PBEsol run on LiAgIn2SeS3 (#1) (remark: doubtful) finished: one-third of the trace of the high-frequency dielectric tensor = 6.716, long-wavelength index of refraction (isotropic average) = 2.591
LDA run on HfFe4Au (#216) finished: DOS within ~0.2 eV of EF = 1.106 states/eV per atom, spin polarization around the Fermi energy = -17.61 %, max. atomic spin moment ms = 1.520 Bohr magnetons
HSE06 run on Mn2CoSn (#216) finished: net magnetization = 2.26 μB per atom; vs measured: saturation moment per atom 0.745 μB (polycrystal, 5 K, SQUID)
HSE06 run on damiaoite (PtIn2), +1.2% biaxial strain in the (111) plane (remark: without LO-TO splitting) finished: top zone-centre optical mode = 137 cm-1
r²SCAN run on Hf2V (P4/nmm) finished: a-axis length = 3.181 angstrom, c = 11.45 angstrom, D_calc = 11.69 g/cc, mean nearest-neighbour (NN) spacing = 2.855 angstrom, mean Hf–neighbor distance (14 nearest neighbors) = 3.239 angstrom
LDA run on HfZr2Cu (P4/mmm), +0.8% biaxial strain in the (001) plane finished: V/N = 18.8 Å^3/atom
PBEsol run on Ni2AuIn (#123) finished: heat of formation = -0.13 eV/atom
HSE06+D3 run on SnCl3 (#12) finished: V/N = 37.6 Å^3/atom
r²SCAN0+SOC run on Cd2HgMgS4 (#25) finished: V/N = 24.5 Å^3/atom
rVV10 run on tantalum diselenide (#166), -2.25% uniaxial strain along [11-20] finished: min. optical phonon freq. at Γ (imag. as negative) = 138.8 cm-1
Tersoff (force field) run on Si5C (#44) (remark: doubtful: it relaxed to a cell whose proportions differ from the given one's by over 8%) finished: V/N = 15.9 Å^3/atom
r²SCAN+SOC run on CsCdP (#129) (remark: doubtful: it includes the strain energy of another functional's geometry) finished: heat of formation = -0.47 eV/atom